DFT results

With DFT (r2SCAN), we obtain for Na4Ga3Ti3O12Cl (P-43n) a volume of 17.4 Å³ per atom.

With HSE06+D3, we obtain for Rb2PbO3 (Cmc21) a volume of 19.5 Å³ per atom. Experiment gives it a volume of 20.34 Å³/atom (diffraction).